With SCAN, we obtain for NaCl-type calcium monotelluride a calculated band gap of 1.95 eV. Experiment gives it an optical gap of 4.1 eV.
Calculations on FeMnB2 (space group Pmc21) with GGA-PBEsol yield a calculated band gap of 0.00 eV.